formula; space group; case; experiment; method; remark; result
rhombohedral CaGeBr4; No. 166; -; -; HSE06+D3; -; theoretical band-gap energy 3.0 eV
monoclinic RuSi31B16P16; No. 5; -; -; HSE06; -; theoretical band-gap energy 1.2 eV
InSnSe3; P-31m; -; -; HSE06+D3; -; formation energy from the elements -0.5 eV/atom
rhombohedral BaSrO2; No. 166; Cd interstitial defect; -; the study of a defect in DD-RSH-CAM (on r²SCAN's structures); -; "DD-RSH-CAM donor ionization energy 0.53 eV; DD-RSH-CAM depth of the defect's deepest level from the nearer band edge 0.53 eV"
La5Au2; C2/c; (001) surface; -; r²SCAN; -; surface formation energy 0.8 J/m²
hexagonal LiTaO2; No. 194; P interstitial defect; -; r²SCAN; may include the filling of a band; P binding energy (one added atom) -6.01 eV
Pd2MnSn; Fm-3m; -; saturation moment per atom 1.058 μB (saturation magnetisation); r²SCAN; -; magnetic moment 1.1 μ_B/atom
C54 TiGe2; Fddd; (131) surface; -; r²SCAN; on (131), next to Ge and Ti; "dissociation barrier of adsorbed N2 (r2SCAN) 1.94 eV; energy barrier for dissociating gaseous N2 on the surface (r²SCAN) 1.21 eV; adsorption energy ΔE_ads of N2 dissociated into neighboring fragments, calculated with r2SCAN -0.45 eV; r2SCAN transition-state energy for N2 dissociation 1.212 eV"